When rhombohedral Sc3S2 (R-3m) ((10-10) in-plane biaxial strain of -4.5%, no out-of-plane cell relaxation) is calculated with r2SCAN meta-GGA, the mean distance to the nearest neighbour is 2.505 Å, the shortest distance from Sc to its first shell of neighbours is 2.504 Å and the longest distance from Sc to its first shell of neighbours is 2.553 Å.
We ran r2SCAN meta-GGA on ZrCr6Ge6 (P6/mmm) (-0.75% uniaxial strain along [0001]) and found that its lattice constant a is 5.018 Å, its lattice constant c is 8.172 Å, its density is 7.817 g/cm³, its mean distance to the nearest neighbour is 2.532 Å, its shortest distance from Zr to its first shell of neighbours is 2.812 Å and its longest distance from Zr to its first shell of neighbours is 3.230 Å.
We ran DFT (PBEsol) on rhombohedral SbCr2AlO6 (R3) (remark: without LO-TO splitting) and found that its highest zone-center phonon is 624 cm⁻¹.
We ran r2SCAN meta-GGA on hexagonal Mo3InO9 (P6mm) (+1.2% [0001] uniaxial strain) and found that its density of states within about 0.4 eV of the Fermi level is 0.201 states/eV per atom, its spin polarisation near the Fermi level is 69.32 %, its largest spin moment on one atom is 0.325 μB, its energy relative to the unstrained cell is 0.331 meV/atom and its uniaxial stress, positive in tension is 0.866 GPa.
We ran HSE06 hybrid DFT on trigonal SrCaCu2As2 (P-3m1) (-0.75% [0001] uniaxial strain) and found that its theoretical band gap is 0.57 eV.
When rhombohedral Sc2NiInO6 (R3) is calculated with CHGNet 0.3.0 (machine-learned potential), the bulk modulus is 100 GPa.
We ran HISS on C6H8N10O10 (P-1) (at 1.5 GPa) and found that its theoretical smallest direct gap is 3.824 eV.
We ran r2SCAN meta-GGA on chalcopyrite AgAlSe2 (I-42d) (+1.6% uniaxial strain along [110]) and found that its median energy of the optical transitions is 5.836 eV, its energy relative to the unstrained cell is 1.010 meV/atom and its uniaxial stress, positive in tension is 0.837 GPa.
As measured, K3BP2 (C2/c) has a = 9.362, b = 8.894, c = 9.013 Å (on the paper's own axes). As measured, K3BP2 (monoclinic) has a density of 1.802 g/cm³ (single crystal, X-ray density). We ran r2SCAN meta-GGA on monoclinic K3BP2 (C2/c) and found that its lattice constant a is 9.336 Å, its lattice constant b is 8.864 Å, its lattice constant c is 9.019 Å, its density is 1.815 g/cm³, its mean distance to the nearest neighbour is 2.449 Å and its β of the conventional cell is 111.3 °.
When trigonal ordered GaSe0.625S0.375 (P3m1) is calculated with HSE06+D3, the theoretical band gap is 2.06 eV.
We ran r2SCAN+D3(BJ) on trigonal Sc2CI2 (P-3m1) (-0.5% equibiaxial strain in (0001)) and found that its energy relative to the unstrained cell is 0.744 meV/atom and its mean in-plane stress, positive in tension is -0.953 GPa.
When rhombohedral LuBiC3N6 (R3) ((0001) in-plane biaxial strain of +2%, no out-of-plane cell relaxation) is calculated with LAK (remark: doubtful), the hole mass (harmonic mean over directions) is 1.805 m_e.
In experiments on MnRu2Sb (Fm-3m), the ordered moment is 4.4 μB (for Mn, neutron diffraction). We ran OFR2 on cubic MnRu2Sb (Fm-3m) and found that its density of states within about 0.2 eV of the Fermi level is 0.648 states/eV per atom, its mean Fermi velocity is 2.865 10⁵ m/s, its spin polarisation near the Fermi level is 93.78 % and its largest spin moment on one atom is 3.547 μB.
We ran HSE06 hybrid DFT on orthorhombic Rb3SbO4 (Imm2) and found that its formation energy is -1.52 eV per atom.
When SrHOI (C2/m) (on the lattice of SrHOBr) is calculated with DFT (PBEsol), the bulk modulus is 46 GPa.
Experiment gives Ca3WO6 (P21/c) at ambient pressure a volume of 12.91 Å³/atom (diffraction). We ran DFT (PBEsol) on cubic tricalcium tungstate (Fm-3m) (at p = 3 GPa) and found that its volume is 13.2 Å³ per atom.
We ran HSE06 hybrid DFT on A15 Ti3Ir (Pm-3n) and found that its density of states within about 0.2 eV of the Fermi level is 0.834 states/eV per atom.
When NbO2 (I41/a) is measured, the bulk modulus is 235 GPa. We ran HISS on distorted-rutile niobium dioxide (I4_1/a) and found that its bulk modulus is 263 GPa.
We ran DFT (PBEsol) on tetragonal ordered Hf0.75Zr0.25O2 (I-42m) (+1% equibiaxial strain in (001)) and found that its electron effective mass is 0.79 electron masses.
We ran BEEF-vdW on MnPdNi4 (F-43m) (spins parallel) and found that its density of states within about 0.4 eV of the Fermi level is 1.444 states/eV per atom and its largest spin moment on one atom is 3.868 μB.
When hexagonal ordered In0.25Al0.75S (P6_3mc) (+3% equibiaxial strain in (0001)) is calculated with PET-MAD-S 1.6+D3(BJ) (machine-learned potential), the energy relative to the unstrained cell is 16.85 meV/atom and the mean in-plane stress, positive in tension is 3.775 GPa.
We ran r2SCAN meta-GGA on Mn3FePt4 (P4/mmm) (remark: not the ground state) and found that its volume is 14.7 Å³ per atom.
We ran WC on tetragonal Rb3TcO4 (I-42m) (+2% [100] uniaxial strain) and found that its electron effective mass is 1.49 electron masses.
We ran DFT (PBEsol) on tetragonal Y2W (I4/mmm) (at p = 4 GPa) (remark: doubtful: it relaxed to a cell whose proportions differ from the given one's by over 8%; without LO-TO splitting) and found that its highest zone-center phonon is 179 cm⁻¹.